Calculated properties

Q: What does r²SCAN shifted to the HSE06 gap give for orthorhombic Rb<sub>2</sub>Li<sub>3</sub>Cl<sub>5</sub> in Immm, orthorhombic?
A: The refractive index at 589 nm (along a) is 1.61, the refractive index at 589 nm (along b) is 1.62 and the refractive index at 589 nm (along c) is 1.61.

Task: estimate the r²SCAN+U shifted to the HSE06 gap result for TiGeMoO6 in P-31c.
Answer: refractive index at 589 nm (across c) 2.65 and refractive index at 589 nm (along c) 2.75

Task: estimate the r²SCAN+rVV10 shifted to the HSE06 gap result for CsRbNpCl6 in P-31c.
Answer: refractive index at 589 nm (across c) 1.68 and refractive index at 589 nm (along c) 1.66

Q: What does r²SCAN+rVV10 shifted to the HSE06 gap give for monoclinic ZnIn<sub>2</sub>S<sub>4</sub> in P2/m, monoclinic?
A: The refractive index at 589 nm (along b) is 2.54, the refractive index at 589 nm (at 22° from c) is 2.56 and the refractive index at 589 nm (at 12° from a) is 2.58.
Experimentally, ZnIn2S4 (R3m) has a refractive index of 2.5 (single crystal, at 480 nm, interference fringes at 10 micrometre wavelength).

Q: What does r²SCAN shifted to the HSE06 gap give for orthorhombic Nd<sub>3</sub>InS<sub>6</sub> in Pnnm, orthorhombic?
A: The refractive index at 589 nm (along a) is 2.84, the refractive index at 589 nm (along b) is 2.97 and the refractive index at 589 nm (along c) is 2.89.

Q: What does r²SCAN shifted to the HSE06 gap give for hexagonal SrGa<sub>3</sub>Al<sub>9</sub>O<sub>19</sub> in P6<sub>3</sub>/mmc, hexagonal?
A: The refractive index at 589 nm (across c) is 1.77 and the refractive index at 589 nm (along c) is 1.76.

Task: estimate the r²SCAN shifted to the HSE06 gap result for orthorhombic PtS<sub>2</sub> in Pnma, orthorhombic.
Answer: refractive index at 589 nm (along a) 5.07, refractive index at 589 nm (along b) 4.98 and refractive index at 589 nm (along c) 4.65

Task: estimate the r²SCAN shifted to the HSE06 gap result for monoclinic SrP<sub>3</sub> in C2/m, monoclinic.
Answer: refractive index at 589 nm (at 37° from c) 3.37, refractive index at 589 nm (along b) 3.64 and refractive index at 589 nm (at 51° from a) 3.77